- NbTiCN in P4/mmm: MS2 volume 11 Å³/atom
- WMo2N3 in P-3m1, +1% uniaxial strain along [0001]: PBEsol density of states within about 0.4 eV of the Fermi level 0.469 states/eV per atom, energy relative to the unstrained cell 2.067 meV/atom, uniaxial stress, positive in tension 6.352 GPa
- PtPd2NiSi4 in Pm: LDA density of states within about 0.2 eV of the Fermi level 0.302 states/eV per atom
- cubic perovskite lead metastannate: r2SCAN (remark: doubtful: it includes the strain energy of another functional's geometry) formation energy -1.6 eV/atom
- CuZr in Cm, -2% biaxial strain in the (100) plane: EAM (force field) (remark: doubtful: it relaxed to a cell whose proportions differ from the given one's by over 8%) energy relative to the unstrained cell 6.437 meV/atom, mean in-plane stress, positive in tension -2.698 GPa
- MoZrN2 in P-6m2: PBEsol volume 13 Å³/atom
- L10 FeNi: PET-OMat-S (machine-learned potential) volume 11 Å³/atom; vs expt.: volume 11.49 Å³/atom (diffraction)
- cubic perovskite silver tantalate, on the lattice of KTaO3: PBE hole mass (harmonic mean over directions) 1.696 m_e
- rhombohedral lithium metaniobate in R3c, -3% uniaxial strain along [1-100]: PBEsol lowest optical phonon at the zone centre (negative if imaginary) 153.2 cm⁻¹, mean electronic relative permittivity 5.446, long-wavelength refractive index (mean over directions) 2.334; vs expt.: unstrained LiNbO3 (R3c): electronic permittivity 4.5 (single crystal, at 1060 nm, square of refractive index at 1.06 um), refractive index 2.2 (at 1060 nm, 298 K)
- Al3PAsSb in P3m1, on the lattice of Ga3PAsSb: revPBE theoretical band gap 0.6 eV
- TiZrHf2O8 in Pm, -1.2% uniaxial strain along [001]: PBEsol lattice constant a 5.731 Å, lattice constant b 3.399 Å, lattice constant c 7.194 Å, density 7.854 g/cm³, mean distance to the nearest neighbour 2.016 Å, shortest distance from Zr to its first shell of neighbours 2.023 Å
- ordered Cd0.5Hg0.5S in P-4m2: Stillinger-Weber (force field) shear modulus (Hill average) 32.34 GPa, Young's modulus (Hill average) 83.16 GPa, elastic constant C11 110.7 GPa, elastic constant C12 34.89 GPa, elastic constant C13 47.77 GPa, elastic constant C33 99.90 GPa
- ordered Ta0.5Nb0.5Co3 in P-6m2: PBEsol density of states within about 0.2 eV of the Fermi level 0.937 states/eV per atom
- GaAlNP in P3m1, +2% biaxial strain in the (0001) plane: r2SCAN volume 16 Å³/atom
- Zr2N2ClBr in Pmm2, +0.8% biaxial strain in the (001) plane: MACE-MPA-0+D3(BJ) (machine-learned potential) energy relative to the unstrained cell 1.492 meV/atom, mean in-plane stress, positive in tension 1.438 GPa
- Pd (palladium): GFN1-xTB (tight binding) shear modulus (Hill average) 8.47 GPa, Young's modulus (Hill average) 24.95 GPa, elastic constant C11 151.0 GPa, elastic constant C12 148.4 GPa, elastic constant C44 22.55 GPa, Poisson's ratio (Hill average) 0.472; vs expt.: shear modulus 46 GPa, Young's modulus 112 GPa (fcc, 298 K), C11 227 GPa (single crystal), C12 176.1 GPa (0 K, low-temperature limit), C44 71.73 GPa (fcc, single crystal, 300 K, adiabatic), Poisson's ratio 0.39 (296 K, annealed)
- Sr2IrVO6 in I4/m, +2% biaxial strain in the (110) plane: PET-OMAD-S+D3(BJ) (machine-learned potential) volume 12 Å³/atom
- Ge (germanium): HSEsol theoretical band gap 0.3 eV
- SrBiSbO6 in P312, at 15 GPa: PBE+D3 volume 14 Å³/atom
- CdTe (cadmium(II) telluride), +2% biaxial strain in the (111) plane: CHGNet 0.3.0+D3(BJ) (machine-learned potential) energy relative to the unstrained cell 0.045 meV/atom, mean in-plane stress, positive in tension -0.032 GPa
- NiCo4Fe5 in P4/mmm: r2SCAN+rVV10 (remark: doubtful: it includes the strain energy of another functional's geometry) formation energy -0.2 eV/atom
- hexagonal VBaSe3, +2% biaxial strain in the (0001) plane: PBEsol theoretical band gap 0.0 eV
- Zr2WHfS8 in C2/m: GFN1-xTB (tight binding) bulk modulus 24 GPa
- γ-elemental iron: PBEsol (remark: not the ground state) density of states within about 0.2 eV of the Fermi level 1.637 states/eV per atom, mean Fermi velocity 3.701 10⁵ m/s, largest spin moment on one atom 0.000 μB; vs expt.: ordered moment 0.7 μB (fcc, for Fe, metastable fcc phase)